First-principles data

Calculations on YAgO2 (P6_3/mmc) (+2.4% biaxial strain in the (0001) plane) with HSE06@PBE yield a calculated band gap Eg of 3.80 eV.
Calculations on ordered NiGe0.5Si0.5 (Pmn2_1) (-1% uniaxial strain along [100]) with DFT-r2SCAN yield a calculated band gap Eg of 0.00 eV.
With DFT-PBEsol, we obtain for HfTi3O8 (Immm) (+1.5% biaxial strain in the (001) plane) a volume of 11.1 Å3/atom.
With DFT-PBEsol, we obtain for WTiO4 (Cmmm) (+1.5% biaxial strain in the (001) plane, other dimensions held) a ⟨dNN⟩ of 1.996 Å, a shortest bond length from Ti to its first coordination sphere of 1.982 Å and a longest Ti–X distance (X = first-shell neighbor) of 2.032 Å.
Calculations on CsCuO2 (Cmcm) (+0.75% biaxial strain in the (001) plane) with DFT-PBEsol (remark: doubtful) yield a hole eff. mass (directional harmonic avg.) of 3.820 mₑ.
Calculations on Hf4Zr2NbN7 (C2/m) (+1.5% uniaxial strain along [001]) with DFT-PBE yield a volume of 11.8 Å3/atom.
Calculations on B2 iron monoaluminide (-2% biaxial strain in the (001) plane) with DFT-PBE yield a net magnetization of 0.36 μ_B/atom.
Calculations on PbGe3 (P3m1) (on the lattice of SnGe3) with DFT (LDA) (remark: doubtful: differences from other cells or methods may come from unequal k-meshes, smearings or other settings) yield a softest optical mode frequency at q = 0 (negative if unstable) of 19.70 cm⁻¹.
With HSE06@PBE, we obtain for LuYAl2O6 (P4/mmm) (at 3 GPa) a calculated band gap Eg of 4.80 eV.
Calculations on PtFeNi6 (Cmmm) with DFT-r2SCAN yield a volume of 11.4 Å3/atom.
Calculations on Hf2SnGeO8 (Immm) (at 5 GPa) with DFT-PBEsol (remark: without LO-TO splitting) yield a highest-frequency Γ mode without LO–TO splitting of 806 cm⁻¹.
With DFT-PBE, we obtain for CsCuH4SO5 (Cm) an enthalpy of formation of -1.11 eV/atom.
With DFT (LDA), we obtain for TiTaGe2Si2 (F222) a D(E) averaged from about 0.2 eV below to about 0.2 eV above EF of 0.273 states/eV per atom.
Calculations on CdSn3S3Te (Pmm2) with DFT-PBE yield a volume of 26.5 Å3/atom.
Calculations on periclase (magnesium oxide) (-3% uniaxial strain along [111]) with DFT (LDA) yield a volume of 8.8 Å3/atom. Experiment gives unstrained MgO (Fm-3m) a volume of 9.33 Å³/atom (diffraction).
With DFT (LDA), we obtain for Ni3Fe (R-3m) (+1% biaxial strain in the (11-20) plane) a net magnetization of 1.02 μ_B/atom. As measured, unstrained Ni3Fe (Cu3Au type, Pm-3m) has a saturation moment per atom of 1.2 μB (0 K, ordered state).
Calculations on CdHgPCl (Pmm2) (+1.2% biaxial strain in the (010) plane) with PBEsol+D3 (remark: doubtful) yield a hole eff. mass (directional harmonic avg.) of 0.487 mₑ.
Calculations on Ga2SiTe (P3m1) (+1% biaxial strain in the (0001) plane) with r²SCAN+rVV10 yield a volume of 25.9 Å3/atom.
With DFT-PBEsol, we obtain for NaMgAlS3 (C2/c) an electron effective mass of 0.25 mₑ.
Calculations on CuAu-ordered GaAlAs2 (P-4m2) with DFT-PBEsol yield a calculated density of 4.450 g/cm^3 and a ⟨dNN⟩ of 2.461 Å.
With rev-vdW-DF2, we obtain for TiSSe (P3m1) (on the lattice of HfSSe) a Voigt–Reuss–Hill shear modulus of 16.32 GPa, a VRH Young's modulus of 36.33 GPa, an elastic stiffness constant C11 of 78.02 GPa, an elastic stiffness constant C12 of 10.19 GPa and an elastic stiffness constant C13 of 0.27 GPa.
With DFT-PBEsol, we obtain for Li7SbO6 (R3) (+1.2% shear strain between [1-100] and [11-20]) (remark: doubtful) a hole eff. mass (directional harmonic avg.) of 4.481 mₑ.
Calculations on PbSrZr2O6 (P4mm) with SevenNet-0 (machine-learned potential) yield a softest optical mode frequency at q = 0 (negative if unstable) of -69.47 cm⁻¹.
With DFT-PBEsol, we obtain for iron (Fm-3m) (remark: doubtful) a D(E) averaged from about 0.2 eV below to about 0.2 eV above EF of 1.599 states/eV per atom, a mean magnitude of the group velocity on the Fermi surface of 3.787 10⁵ m/s, a Voigt–Reuss–Hill shear modulus of 196.4 GPa, a VRH Young's modulus of 488.3 GPa, an elastic stiffness constant C11 of 474.8 GPa and an elastic stiffness constant C12 of 237.8 GPa. As measured, Fe (Im-3m) has a shear modulus of 81.6 GPa (293 K, soft) and a Young's modulus of 211 GPa (electrolytic iron).